DFT results

Task: estimate the DFT-PBE result for ordered Si<sub>0.5</sub>Ge<sub>0.5</sub> (No. 8).
Answer: lattice constant a 13.15 Å, lattice constant b 3.971 Å, lattice constant c 5.607 Å, density 3.785 g/cm³, mean distance to the nearest neighbour 2.403 Å and β of the conventional cell 115.2 °

Q: What does DFT-r2SCAN give for AlTa (No. 65) (remark: doubtful)?
A: The lattice constant a is 3.805 Å and the lattice constant b is 4.157 Å.

Task: estimate the DFT-PBE result for Cu<sub>3</sub>Au<sub>2</sub>Ni<sub>5</sub>Tb<sub>2</sub> (No. 47).
Answer: lattice constant a 4.117 Å, lattice constant b 5.078 Å and lattice constant c 8.849 Å

Q: What does DFT-r2SCAN give for Bi<sub>3</sub>SbSe<sub>3</sub>Te<sub>3</sub> (No. 8) (+2% (001) biaxial strain)?
A: The lattice constant a is 21.50 Å, the lattice constant b is 4.342 Å, the lattice constant c is 7.303 Å, the density is 6.750 g/cm³, the mean distance to the nearest neighbour is 2.945 Å and the shortest distance from Se to its first shell of neighbours is 2.839 Å.

Task: estimate the DFT-PBE result for monoclinic In2GaAlN4 (Cm, monoclinic).
Answer: lattice constant a 12.37 Å, lattice constant b 3.360 Å, lattice constant c 5.869 Å, density 5.886 g/cm³, mean distance to the nearest neighbour 1.993 Å and β of the conventional cell 117.9 °

Q: What does DFT-PBEsol give for delafossite CuYO<sub>2</sub> (No. 166) (-0.5% uniaxial deformation along [0001])?
A: The lattice constant a is 3.518 Å, the lattice constant c is 16.85 Å, the density is 5.088 g/cm³, the mean distance to the nearest neighbour is 1.918 Å, the shortest distance from Cu to its first shell of neighbours is 1.802 Å and the longest distance from Cu to its first shell of neighbours is 1.802 Å.
Experiment gives unstrained CuYO2 (delafossite, R-3m) a = 3.533, c = 17.136 Å.

Q: What does DFT-PBE give for Fe<sub>8</sub>Ta<sub>3</sub>Sc (No. 156) (ISPIN = 1)?
A: The lattice constant a is 4.760 Å, the lattice constant c is 7.836 Å, the density is 11.17 g/cm³ and the mean distance to the nearest neighbour is 2.487 Å.

Task: estimate the PBE+U result for Zn<sub>7</sub>NiPb<sub>2</sub>O<sub>10</sub> (No. 156).
Answer: lattice constant a 3.365 Å and lattice constant c 28.26 Å

Task: estimate the DFT-PBE result for AlGaAsSb (No. 156) (+0.8% uniaxial deformation along [0001]).
Answer: lattice constant a 4.205 Å, lattice constant c 7.006 Å, density 4.541 g/cm³, mean distance to the nearest neighbour 2.551 Å, shortest distance from Sb to its first shell of neighbours 2.629 Å and longest distance from Sb to its first shell of neighbours 2.717 Å

Task: estimate the PBE+U result for MgNi2Ta2O8 (C2/c).
Answer: lattice constant a 19.21 Å, lattice constant b 5.945 Å, lattice constant c 5.131 Å and β of the conventional cell 90.60 °

Task: estimate the DFT-PBEsol result for In<sub>2</sub>MgLi (No. 216).
Answer: lattice constant a 7.052 Å, density 4.941 g/cm³ and mean distance to the nearest neighbour 3.054 Å

Task: estimate the DFT-PBE result for Ti<sub>3</sub>CN<sub>2</sub> (No. 71) (-2.4% (001) biaxial strain).
Answer: lattice constant a 2.950 Å, lattice constant b 4.167 Å, lattice constant c 9.217 Å, density 5.382 g/cm³, mean distance to the nearest neighbour 2.084 Å and shortest distance from Ti to its first shell of neighbours 2.083 Å

Q: What does DFT-PBE give for MoWCo<sub>2</sub>O<sub>8</sub> (No. 3)?
A: The lattice constant a is 4.649 Å, the lattice constant b is 5.717 Å, the lattice constant c is 4.954 Å, the density is 6.629 g/cm³, the mean distance to the nearest neighbour is 1.892 Å and the β of the conventional cell is 90.56 °.

Task: estimate the PBE+U result for Mn<sub>7</sub>Li<sub>5</sub>O<sub>12</sub> (No. 5).
Answer: lattice constant a 5.308 Å, lattice constant b 9.056 Å, lattice constant c 9.970 Å and β of the conventional cell 99.70 °

Q: What does DFT-r2SCAN give for NbTaO<sub>5</sub> (No. 10) (+0.5% (100) biaxial strain)?
A: The lattice constant a is 6.197 Å, the lattice constant b is 3.806 Å, the lattice constant c is 7.377 Å, the density is 6.753 g/cm³, the mean distance to the nearest neighbour is 1.957 Å and the shortest distance from O to its first shell of neighbours is 1.922 Å.

Q: What does DFT-PBE give for hexagonal DyCr6Ge6 (P6/mmm)?
A: The lattice constant a is 5.106 Å and the lattice constant c is 8.316 Å.
When DyCr6Ge6 (P6/mmm) is measured, a = 5.159, c = 8.277 Å (neutron diffraction).

Task: estimate the DFT-PBE result for Ni4B3 (C2/c) (-3% biaxial strain in the (100) plane).
Answer: lattice constant a 6.548 Å, lattice constant b 4.747 Å, lattice constant c 7.612 Å, density 7.692 g/cm³, mean distance to the nearest neighbour 1.953 Å and shortest distance from B to its first shell of neighbours 1.847 Å
Measurements on Ni4B3 (C2/c) find a = 6.428, b = 4.88, c = 7.819 Å (crystal structure refinement, on the paper's own axes). Measurements on unstrained Ni4B3 (monoclinic, C2/c) find a density of 7.43 g/cm³ (theoretical density).

Q: What does DFT-PBE give for α-copper indium diselenide (+0.75% uniaxial deformation along [110])?
A: The lattice constant a is 5.895 Å, the lattice constant c is 11.76 Å, the density is 5.466 g/cm³, the mean distance to the nearest neighbour is 2.501 Å, the shortest distance from Se to its first shell of neighbours is 2.449 Å and the longest distance from Se to its first shell of neighbours is 2.662 Å.
When unstrained CuInSe2 (chalcopyrite, I-42d) is measured, a = 5.782 Å and the density is 5.77 g/cm³.

Q: What does DFT-PBEsol give for Ni<sub>4</sub>CoSi<sub>10</sub> (No. 166) (+2% uniaxial deformation along [0001])?
A: The lattice constant a is 3.774 Å, the lattice constant c is 47.38 Å, the density is 4.897 g/cm³, the mean distance to the nearest neighbour is 2.312 Å, the shortest distance from Si to its first shell of neighbours is 2.288 Å and the longest distance from Si to its first shell of neighbours is 2.664 Å.

Q: What does DFT-PBE give for MgRuP2 (R3m) (at 1 GPa)?
A: The lattice constant a is 3.809 Å, the lattice constant c is 19.65 Å, the density is 3.780 g/cm³, the mean distance to the nearest neighbour is 2.312 Å, the shortest distance from P to its first shell of neighbours is 2.237 Å and the longest distance from P to its first shell of neighbours is 2.520 Å.

Q: What does DFT-PBEsol give for YLuO<sub>3</sub> (No. 156) (+0.5% uniaxial deformation along [11-20])?
A: The lattice constant a is 3.589 Å, the lattice constant c is 5.740 Å, the density is 8.055 g/cm³, the mean distance to the nearest neighbour is 2.225 Å, the shortest distance from Lu to its first shell of neighbours is 2.143 Å and the mean transverse strain is -0.217 %.

Task: estimate the DFT-PBE result for Mo<sub>3</sub>TaN<sub>4</sub> (No. 166) (at p = 3 GPa).
Answer: lattice constant a 3.082 Å, lattice constant c 30.00 Å, density 10.59 g/cm³, mean distance to the nearest neighbour 2.168 Å, shortest distance from Mo to its first shell of neighbours 2.170 Å and longest distance from Mo to its first shell of neighbours 2.195 Å

Task: estimate the DFT-PBE result for ZrWGe4 (P2) (+1.5% biaxial strain in the (001) plane).
Answer: lattice constant a 6.974 Å, lattice constant b 5.102 Å, lattice constant c 8.660 Å, density 9.144 g/cm³, mean distance to the nearest neighbour 2.698 Å and shortest distance from W to its first shell of neighbours 2.684 Å

Q: What does DFT-PBEsol give for Al<sub>2</sub>Nb<sub>3</sub>Ti<sub>3</sub>C<sub>4</sub> (No. 164)?
A: The lattice constant a is 3.083 Å, the lattice constant c is 18.66 Å, the density is 5.671 g/cm³ and the mean distance to the nearest neighbour is 2.248 Å.